First-principles data

| Formula | Symmetry | System | Functional | Remark | Result | lab value |
|---|---|---|---|---|---|---|
| Pt<sub>2</sub>Ni<sub>3</sub>Ge<sub>4</sub> | P3m1 | - | r²SCAN | - | theoretical band gap 0.0 eV | - |
| PbSr<sub>4</sub>O<sub>5</sub> | C2/m | at the lattice parameters of BaSr<sub>4</sub>O<sub>5</sub> | HSE | - | theoretical E<sub>g</sub> (direct) 3.926 eV | - |
| Co<sub>3</sub>Cu<sub>3</sub>Al<sub>2</sub> | Amm2 | biaxial ε<sub>∥</sub> = +1.5%, (001) plane | r²SCAN | - | total magnetic moment per atom 0.5 μB/atom | - |
| CuNbO<sub>3</sub> | C2/m | +1% strain applied along the [001] axis | GGA-PBEsol | - | volume 14 A^3/atom | unstrained CuNbO3 (C2/m): volume = 13.54 Å³/atom (diffraction) |
| MoTi2S4Se2 | P-3m1 | - | PET-MAD-S 1.6 (machine-learned potential) | doubtful: it includes the strain energy of another functional's geometry | formation energy per atom -1.2 eV per atom | - |
| Rh<sub>4</sub>Au<sub>2</sub>Ni<sub>5</sub> | P-1 | - | MACE-MPA-0 (machine-learned potential) | - | lowest zone-centre optic mode frequency (negative when imaginary) 75.12 cm^-1 | - |
| krypton | P6<sub>3</sub>/mmc | -1% strain applied along the [1-100] axis | SevenNet-0+D3(BJ) (machine-learned potential) | - | volume 52 A^3/atom | - |
| V5WFe4 | P4/mmm | - | GGA-PBEsol | - | maximum atom-resolved spin moment 0.897 Bohr magnetons; E<sub>MCA</sub> (positive: easy axis, negative: easy plane) -0.016 meV/atom; magnetocrystalline anisotropy constant K (K > 0 for an easy axis) -0.212 MJ/m³; μ<sub>orb</sub> of the most magnetic element 0.016 Bohr magnetons; shear modulus (VRH average) 75.10 GPa; VRH-averaged elastic modulus E 203.8 GPa | - |
| NiAu<sub>5</sub>Ag<sub>2</sub> | I4/mmm | - | LDA | - | volume 16 A^3/atom | - |
| Mg<sub>5</sub>Hf<sub>3</sub> | I4/mmm | - | r²SCAN | - | density 6.311 g/cc; mean nearest-neighbor separation 3.077 angstrom; unit cell dimension a 4.359 angstrom; unit-cell edge length c 18.19 angstrom; d<sub>avg</sub> (Hf site to first-shell neighbours) 3.268 angstrom | - |
| CoNiSn<sub>6</sub> | R-3 | - | GGA-PBEsol | without LO-TO splitting | highest Γ-point phonon frequency 247 cm^-1 | - |
| C<sub>20</sub>H<sub>16</sub>Br<sub>2</sub> | P-1 | under an applied pressure of 3 GPa | HSE06+D3 | - | theoretical E<sub>g</sub> (direct) 4.159 eV | - |
| Cs<sub>2</sub>LiNF<sub>6</sub> | Fm-3m | under an applied pressure of 9 GPa | HSE | without LO-TO splitting | highest Γ-point phonon frequency 478 cm^-1 | - |
| Fe<sub>2</sub>Ni<sub>3</sub>Cu | P4/mmm | biaxial ε<sub>∥</sub> = +1.5%, (110) plane | EAM (force field) | - | volume 11 A^3/atom | - |
| Li<sub>2</sub>CaPbCl<sub>6</sub> | R3 | -1.5% strain applied along the [0001] axis | r²SCAN-L | - | conduction-band effective mass 1.19 m_0 | - |
| CoNi<sub>6</sub>Sb | P4/mmm | - | GGA-PBEsol | - | formation energy per atom -0.1 eV per atom | - |
| Cu<sub>2</sub>ZnSiSSe<sub>3</sub> | Cc | - | B3LYP | doubtful: it includes the strain energy of another functional's geometry | energy relative to the Cm ordering with 67% unlike pairs 1.175 meV/atom | - |
| Sc<sub>3</sub>As<sub>4</sub> | I-43d | - | BLYP | - | electronic DOS in a window of about ±0.4 eV centered on the Fermi energy 0.635 states/eV per atom | - |
| CuNiO<sub>2</sub> | Pmmm | - | r²SCAN | - | unit cell dimension a 2.799 angstrom; lattice parameter b 2.870 angstrom; unit-cell edge length c 15.18 angstrom; density 6.300 g/cc; mean nearest-neighbor separation 1.890 angstrom; shortest Ni–neighbor distance in the first coordination shell 1.864 angstrom | - |
| CuAgSn6 | R-3 | - | PET-OMat-S (machine-learned potential) | - | volume 25 A^3/atom | - |
| CH<sub>2</sub>ClI | Pna2<sub>1</sub> | under an applied pressure of 2 GPa | r²SCAN+D4 | - | theoretical band gap 3.4 eV | - |
| Fe<sub>4</sub>IrCoSi<sub>2</sub> | P-4m2 | - | LDA | - | electronic DOS in a window of about ±0.2 eV centered on the Fermi energy 0.531 states/eV per atom; spin polarization near E<sub>F</sub> -18.00 %; maximum atom-resolved spin moment 2.565 Bohr magnetons; μ<sub>orb</sub> of the most magnetic element 0.042 Bohr magnetons | - |
| C<sub>7</sub>H<sub>6</sub>N<sub>4</sub>S | P-1 | - | r²SCAN+D3(BJ) | - | volume 11 A^3/atom | volume = 11.13 Å³/atom (100 K, diffraction) |
| C<sub>7</sub>H<sub>5</sub>NO<sub>5</sub> | P-1 | biaxial ε<sub>∥</sub> = +0.8%, (100) plane | r²SCAN+rVV10 | - | volume 9 A^3/atom | unstrained C7H5NO5 (P-1): volume = 9.91 Å³/atom (120 K, diffraction) |